formula & symmetry & system & expt. & functional & V/N [Å³ per atom] \\
\hline
Cd$_2$HgTe$_3$ & P3m1 & - & - & Stillinger-Weber (force field) & 33.9 \\
NaScAg$_2$Cl$_6$ & R3 & at 3 GPa & - & optPBE-vdW & 22.6 \\
NbTe & P6$_3$/mmc & +2% biaxial strain in the (11-20) plane & - & DFT (r2SCAN) & 24.0 \\
TiCoAgAl & I-4m2 & - & - & PET-OMat-S (machine-learned potential) & 14.7 \\
Rb3CoH6 & Fm-3m & +2.4% biaxial strain in the (111) plane & - & DFT (PBEsol) & 15.4 \\
La$_3$Ag$_2$NiSn$_3$ & P-62m & - & - & DFT (LDA) & 23.3 \\
LaAgW$_2$O$_8$ & I-4 & +1% uniaxial strain along [110] & - & DFT (PBEsol) & 13.7 \\
chalcopyrite CdSnAs2 & I-42d & +1.5% biaxial strain in the (001) plane & - & hybrid DFT (HSE06) & 28.6 \\
CaCoNiSn$_2$ & I-4m2 & - & - & optPBE-vdW & 20.8 \\
NbPSe & P4/nmm & - & NbPSe (Immm): volume = 17.15 Å³/atom (diffraction) & DFT (PBEsol) & 17.6 \\
Be$_2$Zn$_3$S$_5$ & R3m & +2.4% uniaxial strain along [0001] & - & DFT (r2SCAN) & 17.8 \\
Cs$_4$Mg$_2$Cd$_2$Sb$_3$As & Fmm2 & at 1.5 GPa & - & DFT (r2SCAN) & 33.4 \\
Hf$_8$FeCoZn$_2$ & I4/mmm & - & - & PET-OMat-S (machine-learned potential) & 18.7 \\
MgTe$_2$O$_5$ & C2/c & - & MgTe2O5 (Pbcn): volume = 14.44 Å³/atom (295 K, diffraction) & MS1 & 14.4 \\
ordered InAs$_{0.8}$Sb$_{0.2}$ & R-3m & - & - & PET-OMAD-S (machine-learned potential) & 23.6 \\
SrAgGa3 & I4mm & - & - & DFT (PBEsol) & 20.8 \\
Pt$_2$Ni$_3$Al$_5$ & C2/m & +3% biaxial strain in the (001) plane & - & DFT (r2SCAN) & 13.4 \\
Ge$_3$Sn$_2$SiN$_8$ & Pm & - & - & DFT (PBEsol) & 13.2 \\
Ga$_4$AlAs$_3$Sb$_2$ & Imm2 & at 0.5 GPa & - & DFT (r2SCAN) & 24.9 \\
CH$_8$AsN$_3$O$_4$ & P2$_1$/c & - & volume = 9.58 Å³/atom (295 K, diffraction) & HSE06+D3 & 9.3 \\
Hf6NO & P-3 & +2% biaxial strain in the (0001) plane & - & DFT (r2SCAN) & 17.7 \\
ZnGaAlS4 & I-4 & at 1 GPa & - & DFT (PBEsol) & 20.0 \\
skutterudite LaRu$_4$Sb$_{12}$ & - & - & - & DFT (PBEsol) & 23.4 \\
Pb5MgSe3Te3 & P3m1 & - & - & MACE-MPA-0 (machine-learned potential) & 31.2 \\
InScCl$_6$ & C2 & - & - & rev-vdW-DF2 & 26.1 \\
PbSnTe$_2$ & P4/mmm & - & - & hybrid DFT (HSE06) & 33.4 \\
La2AsBi & P4/mmm & - & - & hybrid DFT (HSE06) & 32.9 \\
Ga$_2$SbNAs$_2$ & P3m1 & - & - & DFT (PBEsol) & 18.9 \\
Zr$_5$C$_4$ & R-3m & - & - & DFT (r2SCAN) & 14.6 \\
Os2Ni9As & P4/mmm & - & - & DFT (PBEsol) & 11.2 \\
TiSe$_5$ & Cmcm & at 0.5 GPa & - & r2SCAN+D3(BJ) & 23.7 \\
Fe$_6$AlSi & P4/mmm & - & - & DFT (r2SCAN) & 11.8 \\